Simulation summary

## cubic Pd1 Ti1 (Pm-3m, #221), keeping the CoTi lattice
MACE-MPA-0 (machine-learned potential) results
elastic stiffness c11: 216.8 GPa
elastic stiffness c12: 361.2 GPa
elastic stiffness c44: 112.1 GPa

## Ga5BN4Sb2 (P3m1)
PET-OMAD-S (machine-learned potential) results
elastic stiffness c11: 191.7 GPa
elastic stiffness c12: 91.28 GPa
elastic stiffness c13: 39.00 GPa
elastic stiffness c33: 136.8 GPa
elastic stiffness c44: -10.41 GPa

## beta-Zr
PET-OMAD-S (machine-learned potential) results
elastic stiffness c11: 66.35 GPa
elastic stiffness c12: 88.62 GPa
elastic stiffness c44: 19.77 GPa

## cubic Hg1 O4 S1 (F-43m, #216)
MACE-MPA-0+D3(BJ) (machine-learned potential) results
remark: doubtful: the cell is unstable against strain in DFT
elastic stiffness c11: 40.07 GPa
elastic stiffness c12: 42.57 GPa
elastic stiffness c44: -36.40 GPa

## LiCo2Tl (P63/mmc)
SevenNet-l3i5 (machine-learned potential) results
elastic stiffness c11: 73.79 GPa
elastic stiffness c12: 86.68 GPa
elastic stiffness c13: 92.13 GPa
elastic stiffness c33: 259.1 GPa
elastic stiffness c44: 14.46 GPa

## trigonal Al3 B3 N5 P1 (P3m1, #156)
PET-MAD-S 1.6 (machine-learned potential) results
elastic stiffness c11: 405.6 GPa
elastic stiffness c12: 127.8 GPa
elastic stiffness c13: 11.66 GPa
elastic stiffness c33: 325.0 GPa
elastic stiffness c44: -140.4 GPa

## rock-salt VN (Fm-3m, #225), keeping the VC lattice
SevenNet-0 (machine-learned potential) results
elastic stiffness c11: 384.8 GPa
elastic stiffness c12: 201.5 GPa
elastic stiffness c44: -39.23 GPa
observed: VN (Fm-3m): C11 = 533 GPa (film, line-focus acoustic microscopy), C12 = 135 GPa (film, line-focus acoustic microscopy), C44 = 133 GPa (film, line-focus acoustic microscopy)

## tetragonal Al2 O6 Sr1 Ti1 (P4/mmm, #123)
rigid-ion Morse (force field) results
elastic stiffness c11: 207.1 GPa
elastic stiffness c12: 224.1 GPa
elastic stiffness c13: 131.5 GPa
elastic stiffness c33: 314.6 GPa
elastic stiffness c44: 36.38 GPa